| compound | symmetry | case | theory | theoretical band gap [eV] | experiment |
|---|---|---|---|---|---|
| Rb2LuInF6 | I4/m | - | hybrid DFT (HSE06) | 4.83 | - |
| KCa4(BO3)3 | Amm2 | - | hybrid DFT (HSE06) | 6.29 | - |
| lanthanum silver niobium oxide LaAgNb4O12 | Pm | - | hybrid DFT (HSE06) | 3.04 | - |
| CNCl | Pmmn | - | optB86b-vdW | 5.60 | - |
| LaCu3SbS2 | Ama2 | - | DFT (r2SCAN) | 0.00 | - |
| intermetallic MoMnRh2 | P4/mmm | - | DFT (r2SCAN) | 0.00 | - |
| calcium lanthanum telluride CaLa2Te4 | I-42d | - | r2SCAN+rVV10 | 1.54 | - |
| Li2GeTeO6 | R3 | - | hybrid DFT (HSE06) | 3.86 | band gap = 4.65 eV (powder, diffuse reflectance) |
| Sr2Sb2O2S3 | C2/m | - | hybrid DFT (HSE06) | 1.62 | Sr2Sb2O2S3 (P21/c): band gap = 2.44 eV (powder, diffuse reflectance) |
| lithium vanadium oxide Li3VO4 | I-42m | - | hybrid DFT (HSE06) | 5.74 | Li3VO4 (Pmn21): optical gap = 3.87 eV (single crystal, UV-visible transmission edge) |
| KTlF2 | Fm-3m | - | hybrid DFT (HSE06) | 5.79 | - |
| LiSn2As3O12 | Cmm2 | - | r2SCAN+rVV10 | 1.03 | - |
| HgGaBSe4 | I-4 | - | GW (G₀W₀@r2SCAN) | 2.36 | - |
| lithium niobium oxide LiNb3O8 | P-62m | - | hybrid DFT (HSE06) | 3.11 | LiNb3O8 (P21/c): band gap = 3.76 eV (powder, diffuse reflectance) |
| AgCuO2 | C2/m | - | DFT (PBEsol) | 0.00 | - |
| CaAsO2Cl | P21/m | - | hybrid DFT (HSE06) | 4.78 | - |
| ordered Na0.5Li0.5Br | Pmc21 | - | hybrid DFT (HSE06) | 5.60 | - |
| SrSnGeSe4 | Cc | - | G0W0 with spin-orbit coupling | 2.22 | - |
| Zn2(AsO3)(OH) | P1 | - | GW (G₀W₀@r2SCAN) | 6.34 | - |
| intermetallic LiYbGa4 | P-6m2 | - | DFT (r2SCAN) | 0.00 | - |
| lithium lead selenide Li2PbSe2 | P-3m1 | - | DFT (r2SCAN) | 1.96 | - |
| cesium cerium bromide Cs2CeBr6 | Fm-3m | - | r2SCAN+rVV10 | 1.46 | - |
| aluminum zirconium nitride AlZr4N5 | P3m1 | - | DFT (r2SCAN) | 0.00 | - |
| ordered K0.5Na0.5NbO3 | R3 | - | hybrid DFT (HSE06) | 3.77 | - |
| intermetallic Zr3Rh2IrBi3 | P3m1 | start: r²SCAN | GW (G₀W₀@r2SCAN) | 1.27 | - |
| potassium strontium copper antimonide K7SrCuSb | P3m1 | - | DFT (r2SCAN) | 0.00 | - |
| Pb2GeF6 | P31m | - | hybrid DFT (HSE06) | 3.68 | - |
| intermetallic CaZn2 | Imma | - | DFT (r2SCAN) | 0.00 | - |
| lanthanum iridium bromide La2Ir2Br | P-6m2 | - | r2SCAN+rVV10 | 0.00 | - |
| NaSbO2 | C2/c | - | hybrid DFT (HSE06) | 2.64 | - |
| MnSiP | Cmce | - | DFT (r2SCAN) | 0.08 | - |
| CsV3O6(TeO3)2 | P63 | - | DFT (r2SCAN) | 2.93 | - |